DFT results

(101̄0) wurtzite aluminum phosphide surface, 13.4-Å-thick slab
functional: r²SCAN+rVV10
surface energy σ: 1.04 J/m²

3R-WS2 (R3m)
functional: vdW-DF-cx
volume: 17.7 A^3/atom
expt.: volume = 17.74 Å³/atom (diffraction)

Pt₃NiAl₆ (P3m1, #156)
functional: PBE
density of electronic states g(E) within roughly 0.4 eV on either side of the Fermi level: 0.214 states/eV per atom

HgZnSeTe (P3m1, #156)
functional: PBEsol
remark: without LO-TO splitting
ω_max(Γ): 175 cm-1

L12 AuAg₃, Zn atom occupying an Au lattice site, 1 of 8 replaced
functional: PBEsol
ΔE_sub: 0.04 eV

(112̄0) NiAgIn₃ surface (P3m1, #156), 9.3-Å-thick slab
functional: r²SCAN+rVV10
work function: 4.39 eV

Ga₄NP₃ (P4̄m2, #115), neutral P interstitial, 32-atom supercell, elemental reference states
functional: PET-OMat-S (machine-learned potential)
formation enthalpy: 1.24 eV

Zr₂CN (P4/mmm, #123), Hf atom occupying a Zr lattice site (next to 5 C and 1 N), 16.7% Hf-doped
functional: WC
density of electronic states g(E) within roughly 0.4 eV on either side of the Fermi level: 0.257 states/eV per atom